First-principles data

| crystal | symmetry | system | functional | remark | result | observed |
|---|---|---|---|---|---|---|
| MoRu6 | - | (001) film, about 12 Å thick ({210} on the underlying cubic axes), with Co for the outermost Ru | N12 | - | density of states within about 0.2 eV of the Fermi level 1.260 states/eV per atom; spin polarisation near the Fermi level -13.38 %; largest spin moment on one atom 1.101 μB | - |
| LiGeSe2 | P-1 | - | HSE06 | - | lattice constant a 6.909 Å; lattice constant b 8.770 Å; lattice constant c 10.74 Å | a = 6.773, b = 8.68, c = 10.63 Å (single crystal, 296 K, single-crystal X-ray diffraction, on the paper's own axes) |
| rock-salt zirconium carbide | - | Ir_Zr defect, 1 in 16 | PBEsol | - | density of states within about 0.4 eV of the Fermi level 0.283 states/eV per atom | - |
| Rh3Cu | R-3m | (11-20) facet, 5.3 Å film | PBEsol | - | work function 4.78 eV | - |
| Y8Ag2Ga | - | (100) film, about 8 Å thick (on the ordered crystal's own axes), with Cd for the outermost Ag | PBEsol | - | density of states within about 0.2 eV of the Fermi level 1.325 states/eV per atom | - |
| Ca3TaN3 | Cmcm | (0 0 1) facet, 10.2 Å film | r2SCAN | - | surface energy 0.84 J/m² | - |
| In3Ga3N5As | Cm | C substituting for N (site 4 of 5), 1 in 15 | MACE-MPA-0 (machine-learned potential) | - | substitution energy 1.69 eV | - |
| Hf2SnSb3 | P-4m2 | neutral V_Sb defect (8-fold site), 24-atom cell | HSE06 | - | density of states within about 0.4 eV of the Fermi level 0.357 states/eV per atom | - |
| niobium gallium carbide MAX phase | P63/mmc | As_Ga defect, 1 in 8 | PBEsol | doubtful | substitution energy -0.03 eV | - |
| PdNi3 | R-3m | (11-20) facet, 3.9 Å film | r2SCAN | - | work function 4.45 eV | - |
| CaCu2P2 | P4/nmm | neutral V_Cu defect (4-fold site), 30-atom cell, from the pure elements | vdW-DF | doubtful: it includes the strain energy of another functional's geometry | formation energy 0.69 eV | - |
| barium sulfate (BaSO4) | Pnma | (1 0 0) facet, 13.3 Å film | HSE06 | - | computed band gap 5.73 eV | - |
| La5Tl3 | I4/mcm | - | PET-OMAD-S (machine-learned potential) | - | formation energy -0.40 eV per atom | - |
| TiVC | I-42d | (1 1 0) facet, 9.7 Å film | WC | doubtful: it includes the strain energy of another functional's geometry | surface energy 3.28 J/m² | - |
| Lu4Sc2IrO12 | P1 | - | r2SCAN | - | bulk modulus 165 GPa | - |
| Zr6NbMoC8 | C2/m | - | HSE06 | - | density of states within about 0.4 eV of the Fermi level 0.187 states/eV per atom | - |
| Ca2ScCu9 | C2/m | (1 0 0) facet, 8.2 Å film | PBEsol | - | density of states within about 0.2 eV of the Fermi level 0.520 states/eV per atom | - |
| VZn2Ga | P4/mmm | neutral v_V defect, 32-atom cell | PBEsol | - | density of states within about 0.4 eV of the Fermi level 0.370 states/eV per atom | - |
| NiTaO4 | I41md | (1 1 0) facet, 11.6 Å film | PBEsol+U | - | ionization energy 7.68 eV | - |
| ordered Ta0.5Nb0.5C | P4/nmm | (1 0 0) facet, 4.7 Å film | HSE06 | - | density of states within about 0.2 eV of the Fermi level 0.473 states/eV per atom | - |
| cadmium iodide (CdI2) | - | isolated sheet | HSE06 | - | ionization energy 7.04 eV | - |
| rock-salt lanthanum nitride | Fm-3m | - | MACE-MPA-0 (machine-learned potential) | - | longitudinal speed of sound in a polycrystal 5.499 km/s; transverse speed of sound in a polycrystal 3.007 km/s; elastic Debye temperature 376.6 K | Debye temperature 300 K (calorimetric) |
| LiNbO3-type LiReO3 | - | - | OFR2 | - | density of states within about 0.4 eV of the Fermi level 0.465 states/eV per atom | - |
| GaB5P6 | Cm | neutral B-on-P antisite (site 2 of 6), 24-atom cell | HSE06 | - | computed widest gap near the Fermi level 0.515 eV; computed gap between filled and empty levels 0.000 eV | - |